DFT results

crystal & symmetry & experimental value & method & result \\
\hline
(H3O)KBeF4 & P3 & - & DFT-HSE06 & computed band gap 8.50 eV \\
Co8Mn5Ge3 & No. 221 & - & DFT-r2SCAN & maximum magnetic moment on an individual atom 3.25 Bohr magnetons; net magnetization 1.46 T; magnitude of the spin polarization at the Fermi level 99 %; energy of the lowest non-ferromagnetic order relative to the ferromagnetic state 41 meV per magnetic atom \\
Sn3Na2 & No. 11 & - & DFT-r2SCAN & formation energy -0.12 eV/atom \\
half-Heusler PbAuGd & - & - & DFT-r2SCAN & energy release (−ΔE) on reactive uptake of O2 9.61 eV per molecule; first-step O2 uptake by mass 2.8 % \\
Re3TlTe4Cl2 & No. 119 & - & r2SCAN+rVV10 & magnetic moment per atom 0.00 Bohr magnetons per atom \\
AuCuI2 & No. 11 & - & r2SCAN+rVV10 & magnetic moment per atom 0.00 Bohr magnetons per atom \\
AcNa3Cl6 & No. 14 & - & DFT-HSE06 & computed minimum vertical gap between the valence and conduction bands 6.36 eV; mass per unit volume 2.94 g/cm3; energy above the convex hull of competing phases 66 meV/atom \\
Gd(OH)3 & Cmcm & Gd(OH)3 (P63/m): saturation moment per atom 0.9986 μB (powder, in a saturating field, 2 K, SQUID magnetisation) & r2SCAN+rVV10 & maximum magnetic moment on an individual atom 6.87 Bohr magnetons; net magnetization 0.00 T; energy of the lowest non-ferromagnetic order relative to the ferromagnetic state -0.7 meV per magnetic atom \\
LiTaSiO5 & C2/c & - & DFT-r2SCAN & mass per unit volume 5.14 g/cm3; energy above the convex hull of competing phases 6 meV/atom; cohesive energy (E_coh) 6.53 eV/atom \\
Nb3PS3 & No. 176 & - & DFT-r2SCAN & bulk modulus B_0 97 GPa \\
CaYAlO4 (calcium yttrium aluminate) & No. 107 & - & DFT-PBE & mass per unit volume 4.56 g/cm3; energy above the convex hull of competing phases 47 meV/atom; cohesive energy (E_coh) 6.32 eV/atom \\
YTlTe2 & No. 140 & - & DFT-HSE06 & computed band gap 1.72 eV \\